beta-quartz GeO2 (space group P6222) was studied in PBEsol (remark: without LO-TO splitting), where its maximum zone-center phonon frequency (no LO-TO splitting) equals 1004 1/cm. Experiment gives GeO2 (rutile, P42/mnm) a highest zone-centre phonon of 870 cm⁻¹ (single crystal, nonpolarized backscattering Raman).
Al2 O6 Sr1 Zr1 (space group R32) was studied in PBEsol (remark: doubtful: it includes the strain energy of another functional's geometry), where its formation enthalpy equals -3.09 eV per atom.
F2 Fe1 (space group P4₂/mnm) (-2% uniaxial strain along [110]) was studied in LDA (remark: not the ground state), where its D(E) averaged from about 0.2 eV below to about 0.2 eV above EF equals 0.693 states/eV per atom, its degree of spin polarisation around EF equals -100 % and its largest single-site spin moment (m_max) equals 3.799 μ_B. As measured, unstrained F2 Fe1 (P42/mnm) has an ordered moment of 4 μB (for Fe, 23 K).
As1 Au3 I1 Rb1 (space group P3m1) was studied in PET-OMat-S (machine-learned potential) (remark: without LO-TO splitting), where its maximum zone-center phonon frequency (no LO-TO splitting) equals 237 1/cm.